First-principles data

Ge₂I₅Tl (I4/mcm) was studied in DFT (r2SCAN), where its volume equals 37.8 Å³ per atom.

In experiments on O11S2V2 (P21/c), the volume is 13.47 Å³/atom (diffraction). O₁₁S₂V₂ (P2₁/c) was studied in DFT (r2SCAN), where its volume equals 13.7 Å³ per atom.

Within hybrid DFT (HSE06), BaO₃Po (R3c) is found to have a volume of 17.7 Å³ per atom.

Pd2OCl2 (I41/amd) was studied in r2SCAN+rVV10, where its volume equals 19.6 Å³ per atom.